Simulation summary

Formula & Symmetry & Case & Functional & Remark & Result & observed \\
\hline
orthorhombic ordered PbZr₀.₅Ti₀.₅O₃ & Amm2 & - & r2SCAN meta-GGA & doubtful & mean electron mass 1.06 m_e & - \\
defect chalcopyrite CdIn₂Se₄ & I4̄ & - & r2SCAN meta-GGA & - & bulk modulus 30 GPa & - \\
rhombohedral ordered YAl₁.₅In₁.₅N₄ & R3̄m & - & PW91 & doubtful: the cell and its end members may not have kept one structure & energy of mixing from YIn3N4 and YAl3N4 in the R-3m structure 76.70 meV/atom & - \\
tetragonal AlAs₃In₂ (100) surface & I4̄m2 & slab thickness = 8.4 Å & DFT (PBE) & - & calculated band gap 1.06 eV & - \\
cubic Co₃NiSi₈ & Pm3̄m & Zn_{Si} defect, 1 out of 16 & DFT-LDA & - & density of states within about 0.4 eV of the Fermi level 0.362 states/eV per atom & - \\
trigonal ordered Cd₀.₅Zn₀.₅Te (112̄0) surface & P3m1 & slab thickness = 6.7 Å & HSE06 hybrid DFT & - & electron affinity 3.30 eV & - \\
monoclinic Bi₂Se₂Te & C2/m & freestanding sheet, 2 layers thick & DFT-LDA & - & electron affinity 5.10 eV & - \\
TaWMoSi6 & Fmm2 & (100) surface, 4.6 Å film & r2SCAN meta-GGA & - & mean distance to the nearest neighbour 2.531 Å; distance between the film's outermost nuclei 2.647 Å; shortest distance between two atoms 2.473 Å & - \\
tetragonal ordered InAs₀.₈Sb₀.₂ & I4̄m2 & - & PET-MAD-S 1.6+D3(BJ) (machine-learned potential) & without LO-TO splitting & top optical phonon 226 cm-1 & - \\
trigonal ordered GaTe₀.₂₅Se₀.₅S₀.₂₅ & P3m1 & - & PBE+D3(BJ) & - & lattice constant a 3.819 Å; lattice constant c 16.10 Å & - \\
cubic ordered GaSb₀.₇₅P₀.₂₅ & P4̄3m & - & LAK & - & volume 28.1 Å³/atom & - \\
fluorite-type CoSi₂ (110) surface & - & slab thickness = 3.8 Å & DFT-LDA & - & density of states within about 0.2 eV of the Fermi level 0.625 states/eV per atom & - \\
hexagonal Se₄TaW & P6̄m2 & neutral V_{Ta} defect, 24-atom supercell, elemental reference states & PET-OMAD-S (machine-learned potential) & doubtful: it includes the strain energy of another functional's geometry & defect formation energy 4.29 eV & - \\
PtPdSi2 & Pmn21 & (100) surface, 7.1 Å film & DFT (PBEsol) & - & mean distance to the nearest neighbour 2.376 Å; distance between the film's outermost nuclei 5.247 Å; shortest distance between two atoms 2.342 Å & - \\
L12 Ir₃Ta (111) surface & Pm3̄m & slab thickness = 6.8 Å & optB88-vdW & - & calculated band gap 0.00 eV & - \\
W2Se3S & Cm & sheet, 2 layers & PBE+D3(BJ) & doubtful & ionization energy 4.68 eV & - \\
tetragonal HfNbO₈TiZr & I4̄ & - & MACE-MPA-0 (machine-learned potential) & - & energy of formation -3.23 eV/atom & - \\
hexagonal O₂W & P6₃/mmc & - & PET-OMAD-S+D3(BJ) (machine-learned potential) & - & volume 11.4 Å³/atom & O2W (P21/c): volume 11.09 Å³/atom (diffraction) \\
orthorhombic LaTe₆Y & Amm2 & - & DFT-LDA & - & density of states within about 0.2 eV of the Fermi level 0.277 states/eV per atom & - \\
IrCoGeSi & P21 & (100) surface, 4.7 Å film & DFT (PBE) & - & work function 4.64 eV & - \\
VNbO4 & Cmmm & - & DFT (PBEsol) & - & volume 10.8 Å³/atom & - \\
chalcopyrite CuGaSe₂ (110) surface & I4̄2d & slab thickness = 3.9 Å & HSE06 hybrid DFT & - & calculated smallest direct gap 2.849 eV & bulk CuGaSe2 (chalcopyrite, I-42d): band gap 1.63 eV (298 K, one of two listed values) \\
ZrSnS4 & P2/m & sheet, 3 layers & PBE+D3(BJ) & - & electron affinity 6.39 eV & - \\
trigonal AlN₃ScY & P3m1 & neutral Al_{Y} defect, 24-atom supercell, elemental reference states & DFT (PBEsol) & doubtful: it includes the strain energy of another functional's geometry & defect formation energy 1.80 eV & - \\